Computed values

compound; symmetry; system; functional; remark; volume [Å³/atom]; experimental value
Cd2SeTe; R3m; -; optB88-vdW; -; 33.2; -
rhodochrosite (MnCO3); R-3c; -1.5% biaxial strain in the (10-10) plane; MACE-MPA-0 (machine-learned potential); -; 10.8; unstrained MnCO3 (R-3c): volume = 10.29 Å³/atom (295 K, diffraction)
Zn5S2SeTe2; C222, #21; -; MACE-MPA-0 (machine-learned potential); -; 24.5; -
InGaN2; P3m1, #156; P3m1 ordering, 25% unlike pairs; PET-OMat-S (machine-learned potential); -; 13.9; -
Ge5Se4Te; C2/m, #12; P = 0.5 GPa; r2SCAN; -; 22.9; -
AgInFe4O8; F-43m, #216; -; MACE-MPA-0 (machine-learned potential); not the ground state; 12.3; -
arsenic selenide; C2/m, #12; -; PET-OMat-S+D3(BJ) (machine-learned potential); -; 23.2; volume = 23.13 Å³/atom (diffraction)
CrCl2; Pnn2; -2.4% biaxial strain in the (001) plane; SevenNet-0 (machine-learned potential); -; 23.9; unstrained CrCl2 (Pnnm): volume = 23.00 Å³/atom (diffraction)
PbCd3Se4; R3m; -; PET-MAD-S 1.6 (machine-learned potential); -; 31.2; -
Zr3SiO8; R-3m, #166; -; rigid-ion Morse (force field); -; 10.7; -
KLaTe2; R-3m, #166; -; MACE-MPA-0+D3(BJ) (machine-learned potential); -; 37.9; volume = 38.36 Å³/atom (diffraction)
1T-hafnium diselenide; -; biaxial ε_∥ = -1.5%, (0001) plane; rev-vdW-DF2; -; 24.7; -
L12 NiPt3; Pm-3m; -; PBE; -; 14.6; -
Sn2HfTiO6; Pmm2, #25; -; PBE; -; 14.0; -
In2GaAs3; P3m1, #156; -; r2SCAN+D4; -; 26.3; -
BaSnZr2O6; Amm2, #38; -; SevenNet-l3i5 (machine-learned potential); -; 15.3; -